DFT results

Crystal	Space group	Case	Method	Result	observed
Sc2AgSn	Fm-3m	-	PET-OMat-S (machine-learned potential)	energy of formation -0.48 eV/atom	-
NbAs	I4₁md	-	DFT-HSE06	theoretical band gap 0.00 eV	band gap = 0 eV (a metal, no gap)
Ni₃C	R-3c	+1% [11-20] uniaxial strain	r2SCAN+rVV10	density of states within about 0.2 eV of the Fermi level 0.620 states/eV per atom; energy relative to the unstrained cell 0.451 meV/atom; uniaxial stress, positive in tension 1.630 GPa	-
Cu₂ZnSiS₄	Pmn2₁	+0.75% [001] uniaxial strain	DFT-PBEsol	volume 17.6 Å³/atom	unstrained Cu2ZnSiS4 (Pmn21): volume = 18.26 Å³/atom (296 K, diffraction)
GaAl₂BP₄	P3m1	under biaxial strain of +1% in the (0001) plane	optPBE-vdW	theoretical smallest direct gap 0.704 eV	-
Ca3MgN	Pm-3m	-	WC	energy of formation -0.48 eV/atom	-
TiMoS₃Se	P3m1	+2.25% [11-20] uniaxial strain	rVV10	theoretical band gap 0.00 eV	-
YZrInGa	F-43m	-	MACE-MPA-0 (machine-learned potential)	energy of formation -0.35 eV/atom	-